Computed values

We ran r²SCAN on BiAlO$_3$ (bismuth aluminum oxide) (space group R3m) and found that its volume is 11.2 Å³/atom.
We ran r²SCAN on NiMnSe$_2$ (nickel manganese selenide) (space group P$\bar{3}$m1) and found that its volume is 17.8 Å³/atom.
When AgMgGaF$_6$ (silver magnesium gallium fluoride) (space group P$\bar{3}$1c) is calculated with r²SCAN, the volume is 13.4 Å³/atom.
When Ba$_3$Tm$_4$O$_9$ (barium thulium oxide) (space group R32) is calculated with r²SCAN, the volume is 16.3 Å³/atom. When Ba3Tm4O9 (R3) is measured, the volume is 16.51 Å³/atom (diffraction).
We ran r²SCAN on ordered ZnSiAs$_{1.5}$P$_{0.5}$ (space group C2) and found that its volume is 20.8 Å³/atom.
When Sr$_5$Ag$_2$O$_8$ (strontium silver oxide) (space group I4/mmm) is calculated with r²SCAN, the volume is 15.0 Å³/atom.
When K$_2$NiF$_6$ (potassium nickel fluoride) (space group Fm$\bar{3}$m) is calculated with r2SCAN+U, the volume is 14.4 Å³/atom.
When AgAlCr$_4$Se$_8$ (silver aluminum chromium selenide) (space group F$\bar{4}$3m) is calculated with r²SCAN, the volume is 21.5 Å³/atom.
When Ca2Mg(BO3)2 (space group C2/m) is calculated with r²SCAN, the volume is 10.3 Å³/atom.
We ran r2SCAN+rVV10 on intermetallic SrBi$_3$ (space group Pm$\bar{3}$m) and found that its volume is 31.6 Å³/atom.
When Sr5BiNi2O10 (space group I4/mmm) is calculated with r2SCAN+U, the volume is 13.8 Å³/atom.
When AgO$_6$RuTe (space group P$\bar{3}$1c) is calculated with r²SCAN, the volume is 13.0 Å³/atom.
We ran r²SCAN on Sr$_4$Cu$_2$O$_7$ (strontium copper oxide) (space group P2$_1$/c) and found that its volume is 13.8 Å³/atom.
We ran r2SCAN+rVV10 on ZrTe3 (space group P21/m) and found that its volume is 29.5 Å³/atom. As measured, ZrTe3 (P21/m) has a volume of 28.95 Å³/atom (293 K, diffraction).
We ran r2SCAN+U+rVV10 on Tl$_2$WCl$_6$ (thallium tungsten chloride) (space group I4/mmm) and found that its volume is 26.1 Å³/atom.
We ran r2SCAN+rVV10 on CaF$_8$Sb$_2$ (space group C2/m) and found that its volume is 15.5 Å³/atom.